Simulation summary

lanthanum lutetium oxide (LaLuO3) in P3m1, No. 156, under +4.5% shear between [0001] and [1-100] by HSE06@PBE (remark: doubtful: the step to a band edge, which was taken from another method's bands, may not hold here) => calculated band gap 5.98 eV; vs measured: LaLuO3 (Pnma): optical gap 5.6 eV (at an unstated temperature, on a single crystal)
CeAg2Ge2 in I4/mmm, No. 139, keeping the CeNi2Ge2 lattice by AM05 => calculated band gap 0.00 eV
Ge2BiGaTe5 in P3m1, No. 156, under an applied pressure of 3 GPa by r2SCAN+rVV10 => calculated band gap 0.00 eV
La2WO6 in P212121, No. 19 by AM05 => calculated band gap 3.31 eV
Na2CuCl3 in P-3m1, No. 164 by LAK => calculated band gap 2.40 eV
PbSi5N8 in F-43m, No. 216 by HSE06@PBE => calculated band gap 3.61 eV
TaVS5 in I4mm, No. 107, under an applied pressure of 4.5 GPa by PBEsol => calculated band gap 0.00 eV
Zr5CN4 in C2/m, No. 12, (001) in-plane biaxial strain of +2% by PBE => calculated band gap 0.00 eV
ZrNbTi2Si4 in Pmmm by LDA => calculated band gap 0.00 eV
Mn2OSe in P-4m2, No. 115, (001) in-plane biaxial strain of +2% by mBJ => calculated band gap 0.73 eV
In3AlO6 in R3, No. 146 by HSE06@PBE => calculated band gap 3.54 eV
wurtzite gallium(III) nitride by GW (G₀W₀@PBE) => calculated band gap 3.11 eV; vs measured: band gap 3.5 eV (wurtzite, 300 K)
Si4C3Ge in Pm, No. 6 by r2SCAN+D3(BJ)-ATM => calculated band gap 0.00 eV
BaHfSi3O9 in P-6c2 by SCAN => calculated band gap 5.26 eV
niobium phosphide (NbP) in P-6m2, No. 187, (10-10) in-plane biaxial strain of -2.25% by WC+SOC => calculated band gap 0.00 eV; vs measured: unstrained NbP (non-centrosymmetric tetragonal, I41md): band gap 0 eV (metallic, no gap)
Cs5Cl3Br2 in Cmmm, No. 65, ε_[010] = -1%, uniaxial by PBEsol => calculated band gap 4.72 eV
CsCl-type CuZr, ε_[110] = -0.5%, uniaxial by LDA => calculated band gap 0.00 eV
Hf2ZrTiO8 in Cmmm, No. 65, (010) in-plane biaxial strain of +2.4% by HSEsol => calculated band gap 4.08 eV
ZrPtSi in Pnma by PW91 => calculated band gap 0.00 eV
Ga3Al2P2Sb3 in Cm, No. 8 by WC => calculated band gap 0.38 eV
wurtzite indium(III) phosphide, under an applied pressure of 1 GPa by GW (G₀W₀@PBE) => calculated band gap 1.17 eV; vs measured: InP (P63mc): band gap 1.42 eV (nanostructure, 300 K, photoluminescence)
W4S7Se in P3m1, No. 156 by PBE => calculated band gap 0.74 eV
wurtzite magnesia in P63mc, No. 186, under biaxial strain of +3% in the (11-20) plane, other dimensions fixed by PBEsol => calculated band gap 3.12 eV; vs measured: unstrained MgO (rocksalt, Fm-3m): band gap 7.5 eV (approximate value)
Ba2LaTaO6 in R-3, No. 148, (0001) in-plane biaxial strain of +1.5% by HSE06@PBE => calculated band gap 5.19 eV
HfSn2SiO8 in Pmmm, No. 47, (001) in-plane biaxial strain of -1% by PBEsol => calculated band gap 1.73 eV
AuO2 in Cmcm, -1.6% uniaxial strain along [100] by PBE+D4 => calculated band gap 0.00 eV
CdZnSe2 in P-4m2, No. 115 by PBE => calculated band gap 0.68 eV; vs measured: CdZnSe2 (alloy, F-43m): band gap 2.1 eV (experimental value quoted from Adachi's 2009 compilation)
Al3BN4 in P3m1, No. 156 by PBE0 => calculated band gap 6.64 eV
K2BrI in P4/mmm, No. 123 by GW (G₀W₀@PBE) => calculated band gap 5.04 eV
Mo6GaAl in Pm-3 by PBEsol => calculated band gap 0.00 eV
YLuSe2F2 in R-3m by PBE => calculated band gap 1.80 eV
PbZrCO in P3m1, No. 156, keeping the PbGeCO lattice by LDA => calculated band gap 0.00 eV